DFT results

[r2SCAN+rVV10] Cs2PdSe2 in Immm: maximum phonon frequency ω_max at the Gamma point (no NAC) = 230 cm⁻¹, Raman scattering efficiency of the strongest peak above 50 cm⁻¹ = 538.6 10⁻⁹ per cm and steradian, total Raman scattering efficiency above 50 cm⁻¹ (excluding LO modes) = 1447.9 10⁻⁹ per cm and steradian, contribution of the strongest Raman mode to the total peak area above 50 cm⁻¹ (without longitudinal optical modes) = 37 %
[r²SCAN] rhombohedral barium titanate in R3m, no. 160: maximum phonon frequency ω_max at the Gamma point (no NAC) = 541 cm⁻¹, position of the strongest Raman peak between 120 and 400 cm⁻¹ = 303 cm⁻¹, Raman scattering efficiency of the strongest peak in the 120–400 cm⁻¹ range = 2409.7 10⁻⁹ per cm and steradian, Raman efficiency summed over all non-longitudinal modes between 120 and 400 cm⁻¹ = 4580.8 10⁻⁹ per cm and steradian, area fraction of the most intense Raman band in the 120–400 cm⁻¹ range among all bands above 50 cm⁻¹ (excluding longitudinal modes) = 41 % [experiment: highest zone-centre phonon 522 cm⁻¹ (single crystal, Raman scattering)]
[r²SCAN] Li2IrGe in F-43m: maximum phonon frequency ω_max at the Gamma point (no NAC) = 447 cm⁻¹, frequency of the lowest-lying optical mode = 170 cm⁻¹, RMS phonon frequency = 296 cm⁻¹
[r²SCAN] sodium barium aluminum fluoride NaBaAlF6 in F-43m, no. 216: maximum phonon frequency ω_max at the Gamma point (no NAC) = 597 cm⁻¹, strongest IR peak wavenumber = 597 cm⁻¹, strongest IR peak intensity normalized to the sum of all IR intensities = 56 %, band strength A of the most intense infrared absorption = 1224 km/mol per formula unit, total IR intensity per unit volume = 16.86 km/mol per Å³